Simulation summary

TaV2N3 (P-6m2) / DFT-PBEsol / calculated density: 9.794 g/cm3 / mean nearest-neighbor separation: 2.090 angstrom / lattice constant a: 2.800 angstrom / cell parameter along the c axis: 8.114 angstrom / mean bond length between the V site and its 6 nearest neighbours: 2.072 angstrom
alpha-Hf / DFT-PBEsol / calculated density: 13.76 g/cm3 / mean nearest-neighbor separation: 3.091 angstrom / lattice constant a: 3.157 angstrom / cell parameter along the c axis: 4.991 angstrom / mean bond length between the Hf site and its 12 nearest neighbours: 3.124 angstrom [experimental value: density = 13.36 g/cm³ (298 K, theoretical (fully dense)), a = 3.195, c = 5.051 Å (α, hP2, 298 K)]
LiCaF3 (Pm-3m) / DFT-PBEsol / calculated density: 3.427 g/cm3 / mean nearest-neighbor separation: 2.000 angstrom / lattice constant a: 3.694 angstrom / mean bond length between the Ca site and its 12 nearest neighbours: 2.612 angstrom
Heusler LiPd2Ge (Fm-3m) / DFT-PBEsol / calculated density: 9.034 g/cm3 / mean nearest-neighbor separation: 2.594 angstrom / lattice constant a: 5.991 angstrom / mean bond length between the Ge site and its 8 nearest neighbours: 2.594 angstrom [experimental value: a = 6.008 Å (Heusler L21, 300 K, powder XRD)]
NiAs-type NiTe / DFT-PBEsol / calculated density: 8.741 g/cm3 / mean nearest-neighbor separation: 2.612 angstrom / lattice constant a: 3.972 angstrom / cell parameter along the c axis: 5.181 angstrom / mean bond length between the Te site and its 6 nearest neighbours: 2.634 angstrom [experimental value: density = 8.47 g/cm³ (imgreite, calculated from X-ray cell), a = 3.95 Å (NiAs type, composition may deviate from nominal)]
beta-MoSi2 (P6422) / DFT-r2SCAN / calculated density: 6.322 g/cm3 / mean nearest-neighbor separation: 2.556 angstrom / lattice constant a: 4.587 angstrom / cell parameter along the c axis: 6.579 angstrom / mean bond length between the Mo site and its 10 nearest neighbours: 2.616 angstrom [experimental value: density = 6.32 g/cm³ (β, CrSi2 type), a = 4.605 Å (CrSi2 type (C40), high-temperature)]
SrAuSb (P63/mmc) / DFT-PBEsol / calculated density: 8.230 g/cm3 / mean nearest-neighbor separation: 2.956 angstrom / lattice constant a: 4.684 angstrom / cell parameter along the c axis: 8.629 angstrom / mean bond length between the Sr site and its 12 nearest neighbours: 3.459 angstrom [experimental value: a = 4.677, c = 8.696 Å (single crystal, powder XRD)]
ScAu2Al (Fm-3m) / DFT-PBEsol / calculated density: 11.22 g/cm3 / mean nearest-neighbor separation: 2.818 angstrom / lattice constant a: 6.508 angstrom / mean bond length between the Al site and its 8 nearest neighbours: 2.818 angstrom [experimental value: a = 6.526 Å (polycrystal, powder X-ray diffraction)]
zinc-blende ZnS / DFT-PBEsol / calculated density: 4.224 g/cm3 / mean nearest-neighbor separation: 2.317 angstrom / lattice constant a: 5.351 angstrom / mean bond length between the Zn site and its 4 nearest neighbours: 2.317 angstrom [experimental value: density = 4.04 g/cm³ (sphalerite, 298 K), a = 5.423 Å (sphalerite, contains 0.16 wt% Fe)]
CoCuAl3 (P3m1) / DFT-PBEsol / calculated density: 4.888 g/cm3 / mean nearest-neighbor separation: 2.409 angstrom / lattice constant a: 4.038 angstrom / cell parameter along the c axis: 4.893 angstrom / mean bond length between the Co site and its 11 nearest neighbours: 2.529 angstrom
CaCu2Si2 (I4/mmm) / DFT-PBEsol / calculated density: 4.697 g/cm3 / mean nearest-neighbor separation: 2.510 angstrom / lattice constant a: 4.014 angstrom / cell parameter along the c axis: 9.799 angstrom / mean bond length between the Ca site and its 16 nearest neighbours: 3.121 angstrom [experimental value: a = 4.04, c = 10 Å (diffraction)]
rock-salt HfN (Fm-3m), uniaxial strain ε = +2% along [001] / DFT-PBEsol / calculated density: 13.82 g/cm3 / mean nearest-neighbor separation: 2.244 angstrom / minimum first-shell distance around N: 2.244 angstrom / longest N–neighbour distance in the first coordination sphere: 2.296 angstrom / mean transverse strain ε_trans: -0.289 % [experimental value: unstrained HfN (Fm-3m): density = 14 g/cm³]
AgCuAl3 (P3m1) / DFT-PBEsol / calculated density: 5.242 g/cm3 / mean nearest-neighbor separation: 2.503 angstrom / lattice constant a: 4.217 angstrom / cell parameter along the c axis: 5.190 angstrom / mean bond length between the Ag site and its 11 nearest neighbours: 2.730 angstrom
B1 ScN / DFT-PBEsol / calculated density: 4.397 g/cm3 / mean nearest-neighbor separation: 2.233 angstrom / lattice constant a: 4.466 angstrom / mean bond length between the N site and its 6 nearest neighbours: 2.233 angstrom [experimental value: density = 4.21 g/cm³ (B1), a = 4.44 Å (diffraction)]
L10 NiCu / DFT-PBEsol / calculated density: 9.419 g/cm3 / mean nearest-neighbor separation: 2.466 angstrom / lattice constant a: 2.466 angstrom / cell parameter along the c axis: 3.545 angstrom / mean bond length between the Ni site and its 12 nearest neighbours: 2.479 angstrom
B4AsN3 (P-43m) / DFT-PBEsol / calculated density: 4.325 g/cm3 / mean nearest-neighbor separation: 1.688 angstrom / lattice constant a: 3.947 angstrom / average distance d_avg from N to the 4 nearest atoms: 1.661 angstrom / average distance d_avg from As to the 4 nearest atoms: 1.877 angstrom
CdSe (Fm-3m) / DFT-r2SCAN / calculated density: 6.880 g/cm3 / mean nearest-neighbor separation: 2.848 angstrom / lattice constant a: 5.696 angstrom / mean bond length between the Se site and its 6 nearest neighbours: 2.848 angstrom [experimental value: CdSe (P63mc): density = 5.74 g/cm³ (300 K)]
InBN2 (P-4m2) / DFT-PBEsol / calculated density: 6.426 g/cm3 / mean nearest-neighbor separation: 1.777 angstrom / lattice constant a: 2.920 angstrom / cell parameter along the c axis: 4.657 angstrom / mean bond length between the In site and its 4 nearest neighbours: 2.114 angstrom
CuAl3 (I4/mmm) / DFT-PBEsol / calculated density: 4.062 g/cm3 / mean nearest-neighbor separation: 2.750 angstrom / lattice constant a: 3.889 angstrom / cell parameter along the c axis: 7.812 angstrom / mean bond length between the Cu site and its 12 nearest neighbours: 2.754 angstrom
ordered Mg3Sb1.5As0.5 (Cm) / DFT-PBEsol / calculated density: 3.948 g/cm3 / mean nearest-neighbor separation: 2.779 angstrom / lattice constant a: 16.02 angstrom / b: 4.516 angstrom / cell parameter along the c axis: 7.727 angstrom / conventional unit-cell parameter β: 118.1 deg
PbCN2 (R-3m) / DFT-PBEsol / calculated density: 6.043 g/cm3 / mean nearest-neighbor separation: 1.582 angstrom / lattice constant a: 3.926 angstrom / cell parameter along the c axis: 15.27 angstrom / mean bond length between the Pb site and its 6 nearest neighbours: 2.617 angstrom [experimental value: PbCN2 (Pnma): density = 6.8 g/cm³]
rock-salt YS / DFT-PBEsol / calculated density: 4.936 g/cm3 / mean nearest-neighbor separation: 2.730 angstrom / lattice constant a: 5.460 angstrom / mean bond length between the S site and its 6 nearest neighbours: 2.730 angstrom [experimental value: density = 4.92 g/cm³ (cubic), a = 5.466 Å (NaCl type)]
TiAlN2 (I-42d) / DFT-PBEsol / calculated density: 3.807 g/cm3 / mean nearest-neighbor separation: 1.921 angstrom / lattice constant a: 4.510 angstrom / cell parameter along the c axis: 8.824 angstrom / mean bond length between the Ti site and its 4 nearest neighbours: 1.977 angstrom
TiAu2Al (Fm-3m) / DFT-PBEsol / calculated density: 12.02 g/cm3 / mean nearest-neighbor separation: 2.760 angstrom / lattice constant a: 6.375 angstrom / mean bond length between the Ti site and its 8 nearest neighbours: 2.760 angstrom
rock-salt NaF (Fm-3m), -3% uniaxial strain along [110] / DFT-PBEsol / calculated density: 2.847 g/cm3 / mean nearest-neighbor separation: 2.296 angstrom / minimum first-shell distance around F: 2.296 angstrom / longest F–neighbour distance in the first coordination sphere: 2.324 angstrom / mean transverse strain ε_trans: 0.784 % [experimental value: unstrained NaF (villiaumite, cubic, Fm-3m): density = 2.79 g/cm³]
cubic BAs, (001) plane strained biaxially by +2.25% / DFT-PBEsol / calculated density: 5.082 g/cm3 / mean nearest-neighbor separation: 2.088 angstrom / minimum first-shell distance around B: 2.088 angstrom / longest B–neighbour distance in the first coordination sphere: 2.088 angstrom / lattice strain Δd/d0 of the (001) planes: -1.168 % [experimental value: unstrained BAs (F-43m): density = 5.22 g/cm³]
GaSb-I, uniaxial strain ε = -3% along [001] / DFT-PBEsol / calculated density: 5.633 g/cm3 / mean nearest-neighbor separation: 2.638 angstrom / minimum first-shell distance around Ga: 2.638 angstrom / longest Ga–neighbour distance in the first coordination sphere: 2.638 angstrom / mean transverse strain ε_trans: 1.060 % [experimental value: unstrained GaSb (sphalerite, F-43m): density = 5.619 g/cm³]
zinc-blende GaAs (F-43m), (001) plane strained biaxially by +2.4% / DFT-PBEsol / calculated density: 5.165 g/cm3 / mean nearest-neighbor separation: 2.473 angstrom / minimum first-shell distance around Ga: 2.473 angstrom / longest Ga–neighbour distance in the first coordination sphere: 2.473 angstrom / lattice strain Δd/d0 of the (001) planes: -2.194 % [experimental value: unstrained GaAs (F-43m): density = 5.32 g/cm³ (semi-insulating)]
CsCl-type LuHg (Pm-3m) / DFT-PBEsol / calculated density: 13.45 g/cm3 / mean nearest-neighbor separation: 3.111 angstrom / lattice constant a: 3.592 angstrom / mean bond length between the Hg site and its 8 nearest neighbours: 3.111 angstrom [experimental value: a = 3.607 Å (CsCl type, 298 K)]
Li (Fm-3m) / DFT-PBEsol / calculated density: 0.571 g/cm3 / mean nearest-neighbor separation: 3.056 angstrom / lattice constant a: 4.321 angstrom / mean bond length between the Li site and its 12 nearest neighbours: 3.056 angstrom [experimental value: density = 0.5445 g/cm³ (ccp, 78 K), a = 4.404 Å (fcc)]
Lu (P63/mmc) / DFT-PBEsol / calculated density: 10.58 g/cm3 / mean nearest-neighbor separation: 3.332 angstrom / lattice constant a: 3.444 angstrom / cell parameter along the c axis: 5.347 angstrom / mean bond length between the Lu site and its 12 nearest neighbours: 3.388 angstrom [experimental value: density = 9.84 g/cm³ (hexagonal, 298 K), a = 3.504, c = 5.55 Å (A3 (hP2), 293 K)]
TiVC2 (P4/mmm) / DFT-PBEsol / calculated density: 5.500 g/cm3 / mean nearest-neighbor separation: 2.095 angstrom / lattice constant a: 2.975 angstrom / cell parameter along the c axis: 4.190 angstrom / mean bond length between the V site and its 6 nearest neighbours: 2.101 angstrom